Simulation summary

thorianite (ThO₂) by r2SCAN+rVV10 => V/N 14.5 Å^3/atom; vs observed: volume 14.63 Å³/atom (diffraction)
Tl₂Se (P31m) by MPB, on r2SCAN with the gap of HSE06 => min. pitch of two adjacent waveguides operating at 1310 nm 681 nm
BiAuO₂ (C2/c) by DFT (r2SCAN) => V/N 21.5 Å^3/atom
Cs₂SnSe₃ (C2/m) by hybrid DFT (HSE06) => V/N 42.1 Å^3/atom; vs observed: volume 41.20 Å³/atom (diffraction)